With r²SCAN, we obtain for Li1 Mg1 Nb1 O4 V1 [Pnma, orthorhombic] a crystal density of 5.22 g/cm³, an atomization energy per atom of 5.78 eV per atom and a DOS at EF of 0.17 per eV per atom.

With r²SCAN, we obtain for the vanadium rhenium boride VReB [Ima2, orthorhombic] a shear modulus of elasticity of 181 GPa and an elastic modulus of 459 GPa.

With r²SCAN, we obtain for the thorium rhenium osmium phosphide ThReOsP2 [I-4m2, tetragonal] a cell volume per atom of 17.1 A^3/atom.

With PBEsol+DMFT at 600 K, we obtain for 2H-BaMnO3 [P63/mmc] a magnetic-ion contribution to the states at the poorer edge of the DMFT gap (0 if there is no gap or a wide band sets it) of 65 % and an average long-lived magnetic moment of the Mn atoms from DMFT of 2.9 μ_B.

With GGA-PBE, we obtain for the magnesium palladium oxide Mg4PdO5 [R-3m, rhombohedral] an enthalpy of formation of -2.09 eV per atom.

With HSE, we obtain for the bismuth oxide BiO2 [C2/c, monoclinic] a calculated direct band gap of 1.72 eV. In experiments on it, the optical gap is 2.0 eV (at an unstated temperature).

With r²SCAN, we obtain for the rubidium sodium oxide RbNaO2 [P63/mmc, hexagonal] a crystal density of 3.48 g/cm³, a decomposition energy (negative if stable) of 15 meV/atom and an atomization energy per atom of 3.02 eV per atom.

With HSE, we obtain for the barium strontium cerium oxide BaSrCe2O6 [P21/m, monoclinic] a calculated direct band gap of 4.17 eV.

Calculations on the thallium cadmium tin telluride Tl2CdSnTe4 [I-42m, tetragonal] with HSEsol yield a net magnetization of 0.00 μB/atom.

With r²SCAN, we obtain for Ge2 Li1 O6 Sc1 [R3, rhombohedral] a calculated direct band gap of 5.39 eV.

Calculations on the cesium sodium tin oxide CsNaSnO3 [Cmcm, orthorhombic] with r²SCAN yield an incompressibility of 59 GPa.

With r²SCAN, we obtain for hexagonal perovskite RbMgH3 [P63/mmc, hexagonal] a net magnetization of 0.00 μB/atom.

With HSE, we obtain for Ba3Ca2Ti2O9 [R-3m] a calculated electronic band gap of 4.06 eV.

With r²SCAN, we obtain for intermetallic Mn4FePt5 [P4/mmm, tetragonal] a net magnetization of 0.00 μB/atom.

With r²SCAN, we obtain for the strontium nickel oxide SrNi3O6 [C2/m, monoclinic] a crystal density of 4.91 g/cm³, a decomposition energy (negative if stable) of 0 meV/atom and an atomization energy per atom of 4.79 eV per atom.

With r²SCAN+rVV10, we obtain for the sodium magnesium hydride Na2MgH4 [I4/mmm, tetragonal] a cell volume per atom of 12.0 A^3/atom.

Calculations on Br4 Cl2 Cs2 Pd1 [I4/mmm, tetragonal] with r²SCAN+rVV10 yield a cell volume per atom of 31.5 A^3/atom.

With r²SCAN, we obtain for intermetallic SrPt2Cu3 [P6/mmm, hexagonal] an incompressibility of 123 GPa.

Calculations on the tungsten rhodium boride WRhB [Pnma, orthorhombic] with GGA-PBE yield an incompressibility of 314 GPa.

With r²SCAN, we obtain for the lithium silver iron fluoride LiAgFeF6 [Pc, monoclinic] a spin polarisation of the current along its most favourable direction of 0.0 %, a maximum altermagnetic splitting ΔE_max of 0.00 eV, an avg. altermagnetic splitting ΔE_avg of 0.000 eV and an energy gain of the most stable altermagnetic configuration over the lowest non-altermagnetic one of -4.5 meV per magnetic atom.

Calculations on Pb2GaTaO6 [R3] with GGA-PBE yield an enthalpy of formation of -1.89 eV per atom.

Calculations on the cerium tin arsenide Ce2Sn9As9 [R-3m, rhombohedral] with GGA-PBE yield a calculated electronic band gap of 0.00 eV.

Calculations on Fe2Co3RhSi2 [P-4m2] with r²SCAN+rVV10 yield an enthalpy of formation of -0.43 eV per atom.

Calculations on the cobalt rhodium gallium boride Co3Rh3Ga2B [P-62m, hexagonal] with r²SCAN yield a crystal density of 9.72 g/cm³, a decomposition energy (negative if stable) of 151 meV/atom, an atomization energy per atom of 4.98 eV per atom and a DOS at EF of 0.54 per eV per atom.